Computed values

formula	space group	case	method	computed E$_g$ [eV]	measured
tetragonal Ba$_2$SrIn intermetallic	P4mm, no. 99	-	HSEsol+SOC	0.00	-
monoclinic GaAl$_3$In$_2$Zn$_2$Sr$_2$	C2, no. 5	in the unit cell of Sr$_2$Zn$_2$In$_2$Cd$_3$Ga	DFT (PBEsol)	0.00	-
gamma-cesium lead iodide	-	uniaxially strained by -1.6% along [100]	AM05	2.49	-
trigonal scandium indium gallium nitride Sc$_2$InGaN$_4$	P3m1, no. 156	-	GW (G0W0@r²SCAN)	2.48	-
tetragonal manganese gallium selenide	I$\bar{4}$2m, no. 121	-	PBEsol+DMFT	1.33	MnGa2Se4 (defective chalcopyrite, I-4): band gap 2.67 eV (single crystal, 0 K, temperature-dependent optical absorption)
rhombohedral strontium hexafluorotitanate	R$\bar{3}$m, no. 166	-	WC	4.40	-
tetragonal Sn$_2$SiGeO$_8$	I$\bar{4}$m2, no. 119	-	hybrid DFT (HSE06)	3.67	-
orthorhombic lead silicide PbSi$_9$	Imm2, no. 44	-	AM05	0.00	-